Calculated properties

- Pt$_{5}$Ba$_{4}$Si$_{3}$ (R3): PBE magnetic moment per atom 0.00 μ_B/atom
- PtLaSi (P-6m2): isotropic Eliashberg theory in PBEsol superconducting transition temperature from isotropic Eliashberg theory 9.3 K [experiment: PtLaSi (tI12, I41md): superconducting temperature 3.48 K]
- CuLuS$_{2}$ (P3m1): DD-r2SCANH with spin-orbit coupling lowest direct band-to-band transition energy minus band gap in DD-r2SCANH 0.76 eV
- Mo$_{2}$NaP$_{4}$H (P2$_{1}$/m): r2SCAN, of the electrons alone, at long wavelengths birefringence magnitude 1.479, n 4.115
- Ti$_{2}$Nd$_{2}$O$_{5}$S$_{2}$ (I4/mmm): HSE06, on the structure from r2SCAN ion-clamped dielectric constant from the HSE06 hybrid functional 5.65
- cristobalite-type GeO$_{2}$ (P4$_{1}$2$_{1}$2), temperature: 300: Boltzmann equation in PET-MAD (on a structure that the potential relaxed and DFT didn't) phonon mean free path at which the normalized cumulative κ$_{L}$ reaches 0.5 (BTE with an MLFF, T = 300 K) 18.8 nm
- cubic perovskite BaNbO3 (Pm-3m): PBE0 computed energy band gap 0.00 eV
- RbBe2F5 (P321): r2SCAN electronic contribution to the dielectric constant 1.81, wavenumber of the lowest optical phonon at the Γ point 26 cm⁻¹, maximum phonon frequency ω$_{max}$ at Γ (with NAC) 1029 cm⁻¹
- chalcopyrite AlAgSe$_{2}$ (I-42d): a calculation of effective masses (r2SCAN on HSE06's structure, without spin-orbit coupling) hole effective mass in the lightest direction 1.11 m₀, largest principal effective mass of holes 1.49 m₀, vertical energy spacing from the valence band edge to the next band below 0.26 eV, smallest vertical gap to the next band up among states near the conduction band edge 1.09 eV, minimum splitting between the top two valence bands near the VBM 0.19 eV, direction-averaged effective mass of electrons or holes, whichever is heavier (r2SCAN) 1.34 m₀
- MnCl$_{3}$ (Cc): r2SCAN+rVV10 E$_{form}$ -1.38 eV per atom
- KBF$_{4}$ (I-42m): r2SCAN atomic volume 15.3 Å3/atom [experiment: KBF4 (Pnma): volume 13.97 Å³/atom (diffraction)]
- CdHgNa$_{6}$ (Fm-3m): r2SCAN E$_{form}$ -0.07 eV per atom